DFT results

BaSrICl3 (R3m) by PBEsol → atomic volume 33.8 Å³/atom
Ag3As (Pmmn) by MACE-MPA-0 (machine-learned potential) → atomic volume 18.4 Å³/atom
Ga2Al2As3Sb (Fmm2) by PET-MAD-S 1.6 (machine-learned potential) → atomic volume 24.3 Å³/atom
K2HSI (P21/m) by r2SCAN → atomic volume 31.6 Å³/atom
InAl4P4Sb (R3m) by r2SCANh → atomic volume 23.0 Å³/atom
CuPtCd4 (P4/mmm) by r2SCAN-L → atomic volume 21.5 Å³/atom
Gd2In (P63/mmc) by PET-OMat-S (machine-learned potential) → atomic volume 29.0 Å³/atom; vs lab value: volume 28.57 Å³/atom (diffraction)
ZnCN2 (I-42d) by PBEsol → atomic volume 13.0 Å³/atom; vs lab value: volume 13.16 Å³/atom (293 K, diffraction)
Ti2N (P-3m1) by MACE-MPA-0 (machine-learned potential) → atomic volume 12.4 Å³/atom; vs lab value: Ti2N (I41/amd): volume 12.58 Å³/atom (diffraction)
Ti2Fe (Cmcm) by HSE12s → atomic volume 14.1 Å³/atom
Y2HfNbSi2 (P-4m2) by PET-OMat-S (machine-learned potential) → atomic volume 21.6 Å³/atom
romarchite (SnO) by optB88-vdW → atomic volume 19.2 Å³/atom; vs lab value: volume 18.13 Å³/atom (296 K, diffraction)
CaIrN (P42/mmc) by r2SCAN+SOC → atomic volume 16.5 Å³/atom
HfTiGa2Sb2 (Imma) by r2SCAN+SOC → atomic volume 20.4 Å³/atom
GaAlP2 (P-4m2), +1.5% uniaxial strain along [100] by GFN1-xTB (tight binding) → atomic volume 22.1 Å³/atom
Rh3Sn (P63/mmc) by r2SCAN+rVV10 → atomic volume 15.0 Å³/atom